Computed values

crystal & symmetry & case & theory & result & experimental value \\
\hline
Mg2ZrPbO6 & R3 & +3% biaxial strain in the (0001) plane & HSE06 & calculated smallest direct gap 3.782 eV; hole mass (harmonic mean over directions) 2.017 m_e; energy relative to the unstrained cell 20.35 meV/atom; mean in-plane stress, positive in tension 9.298 GPa & - \\
monoclinic strontium orthostannate & P2$_{1}$/c & - & r2SCAN & calculated smallest direct gap 3.044 eV & Sr2SnO4 (Cmce): optical gap 4.6 eV (roughly, at an unstated temperature, by optical absorption) \\
C5H6IN3O2 & P212121 & at 1 GPa & HSE06+D3(BJ) & calculated smallest direct gap 2.599 eV & C5H6IN3O2 (P212121) at ambient pressure: optical gap 2.53 eV (UV-Vis transmission cutoff) \\
tetragonal AgAs$_{2}$In$_{3}$Te$_{2}$ & P-4m2 & - & HSE06 & calculated smallest direct gap 0.372 eV & - \\
triclinic C$_{11}$H$_{17}$NO$_{3}$ & P1 & +1.5% [001] uniaxial strain & DD-r²SCANH & calculated smallest direct gap 7.801 eV & - \\
hexagonal F$_{4}$O$_{2}$Os & P6$_{1}$ & biaxially strained by +1.5% in the (0001) plane & HSE06+D3(BJ) & calculated smallest direct gap 3.867 eV & - \\
C5Br8F4N2O & C2/c & - & HSE06 & calculated smallest direct gap 3.991 eV & - \\
monoclinic tetrafluorosilane & C2/c & - & DD-r²SCANH & calculated smallest direct gap 15.49 eV & - \\
Al3GaO4 & C2 & +1% biaxial strain in the (001) plane & LDA & calculated smallest direct gap 2.607 eV & - \\
B-tantalum(V) oxide & C2/c & - & HSE06 & calculated smallest direct gap 4.853 eV & Ta2O5 (Amm2): band gap 4.0 eV (powder, diffuse reflectance) \\
monoclinic BiRb$_{2}$S$_{4}$Y & P2/m & - & vdW-DF3-opt2 & calculated smallest direct gap 2.221 eV & - \\
monoclinic CH$_{7}$P$_{7}$O$_{4}$ & Pc & - & LDA & calculated smallest direct gap 1.444 eV & - \\
orthorhombic aluminum tetraoxycarbide & Cmc2$_{1}$ & -0.5% [100] uniaxial strain & PBEsol & calculated smallest direct gap 3.921 eV & - \\
orthorhombic CdMgS$_{2}$ & Pmc2$_{1}$ & - & PBEsol & calculated smallest direct gap 2.133 eV & - \\
monoclinic F$_{6}$NS$_{2}$Sb & C2/m & - & mTASK & calculated smallest direct gap 3.476 eV & - \\
trigonal Mg$_{4}$O$_{8}$PbSi & P3m1 & - & HSE06 & calculated smallest direct gap 3.744 eV; median energy of the optical transitions 11.65 eV & - \\
monoclinic Hf$_{4}$S$_{10}$Zr & C2/m & shear strain of +4.5% between the [010] and [001] directions & B3PW91 & calculated smallest direct gap 2.167 eV & - \\
monoclinic S$_{5}$SeTiZr$_{2}$ & Cm & - & MVS & calculated smallest direct gap 0.895 eV & - \\
Hg3Mg2SeSTe3 & C222_1 & with the lattice vectors of Mg2Cd3SeSTe3 & GW (G0W0 from r²SCAN) & calculated smallest direct gap 1.026 eV & - \\
trigonal Cd$_{2}$S$_{5}$TeZn$_{4}$ & P3 & biaxially strained by -3% in the (0001) plane & LAK & calculated smallest direct gap 2.441 eV & - \\
Hg3Zn2S5 & I-4m2 & -0.5% uniaxial strain along [001] & optB88-vdW & calculated smallest direct gap 0.367 eV & - \\
hexagonal C$_{3}$In$_{3}$Y & P6$_{3}$/mmc & - & HISS & calculated smallest direct gap 1.619 eV & - \\
trigonal HgPbSe$_{4}$Zn$_{2}$ & P3m1 & - & HSE06 & calculated smallest direct gap 1.728 eV; hole mass (harmonic mean over directions) 0.643 m_e & - \\
tetragonal BaBi$_{2}$Ca$_{2}$OSr & I4mm & - & HSE06 & calculated smallest direct gap 1.207 eV; hole mass (harmonic mean over directions) 0.230 m_e & - \\